First-principles data

Q: What does MACE-MPA-0+D3(BJ) (machine-learned potential) give for CaY$_{2}$O$_{4}$ (space group Fd$\bar{3}$m, No. 227)?
A: The average volume per atom is 15.9 Å³/atom.

Q: What does HSE06 give for CdGa2 (space group I4/mmm) (remark: doubtful: it relaxed to a cell whose proportions differ from the given one's by over 8%)?
A: The average volume per atom is 20.1 Å³/atom.

Task: estimate the r2SCAN+SOC result for SrMgPd$_{2}$Hg (space group I$\bar{4}$m2, No. 119).
Answer: average volume per atom 22.2 Å³/atom

In the lab, unstrained PdTe2 (P-3m1) shows a volume of 23.90 Å³/atom (113 K, diffraction).
Task: estimate the PET-OMat-S (machine-learned potential) result for CdI2-type palladium ditelluride (ε$_{biax}$ = +1.5% in the (10$\bar{1}$0) plane).
Answer: average volume per atom 25.8 Å³/atom

Task: estimate the SCAN+rVV10 result for SnTeSe (space group Pmn2$_{1}$, No. 31).
Answer: average volume per atom 31.0 Å³/atom

Q: What does r2SCAN give for K$_{3}$TeO$_{3}$F$_{3}$ (space group R3, No. 146) (ε$_{biax}$ = -3% in the (0001) plane)?
A: The average volume per atom is 16.8 Å³/atom.

Task: estimate the r2SCAN result for Pd$_{5}$Ag$_{4}$ (space group I4/mmm, No. 139).
Answer: average volume per atom 15.9 Å³/atom

Task: estimate the r2SCAN result for MgGa$_{2}$SiN$_{4}$ (space group Pmm2, No. 25).
Answer: average volume per atom 11.1 Å³/atom

Q: What does PBEsol give for Lu$_{9}$Al$_{3}$O$_{2}$ (space group P$\bar{3}$m1, No. 164)?
A: The average volume per atom is 20.5 Å³/atom.

In the lab, unstrained Sb2SeTe2 (R-3m) shows a volume of 30.32 Å³/atom (302 K, diffraction).
Q: What does SCAN+rVV10 give for tetradymite-type Sb$_{2}$SeTe$_{2}$ (ε$_{biax}$ = -3% in the (11$\bar{2}$0) plane)?
A: The average volume per atom is 29.4 Å³/atom.

Task: estimate the PET-MAD-S 1.6 (machine-learned potential) result for ordered In$_{0.2}$Ga$_{0.6}$Al$_{0.2}$Sb (space group Cm, No. 8).
Answer: average volume per atom 30.2 Å³/atom

Q: What does SevenNet-l3i5 (machine-learned potential) give for Nb$_{3}$VO$_{8}$ (space group Pmmm, No. 47) ([100] axis strained uniaxially by -0.8%)?
A: The average volume per atom is 12.0 Å³/atom.